Heusler YAg2In: calculated and measured properties

Volume
- calculated, r²SCAN: 21 Å³/atom
- calculated, GGA-PBEsol: 20.33 Å³/atom
- calculated, AM05: 20.42 Å³/atom
- calculated, SevenNet-l3i5 (machine-learned potential): 21.6 Å³/atom
- calculated, PET-MAD-S 1.6 (machine-learned potential): 21.05 Å³/atom
- calculated, GGA-PBE: 21.52 Å³/atom
- calculated, PET-OMAD-S (machine-learned potential): 20.32 Å³/atom
- calculated, HISS: 21.16 Å³/atom
- calculated, HSE06: 21.22 Å³/atom
- calculated, LDA: 19.59 Å³/atom
- calculated, r²SCAN+SOC: 20.98 Å³/atom
- calculated, LDA+U: 19.63 Å³/atom
- calculated, PET-OMat-S (machine-learned potential): 21.42 Å³/atom
- calculated, TM: 20.5 Å³/atom
- expt.: 20.66 Å³/atom (diffraction)

Lattice constant a
- calculated, r²SCAN: 6.953 Å
- calculated, GGA-PBEsol: 6.878 Å
- expt.: 6.914 Å (diffraction)